Calculated properties

MnRh5Ag2 (I4/mmm), on the lattice of MnRh5Cu2 by r2SCAN => net magnetization 0.33 μB/atom
Fe3GeTe2 (P63/mmc, No. 194) by r2SCAN+rVV10 => net magnetization 1.16 μB/atom [experiment: saturation moment per atom 0.7391 μB (2 K, vibrating-sample magnetometry)]
Al2CrRu3 (Cmmm, No. 65) by LDA => net magnetization 0.00 μB/atom
IrLi4O4 (I4/m, No. 87) by PBEsol+SOC (remark: not the ground state) => net magnetization 0.29 μB/atom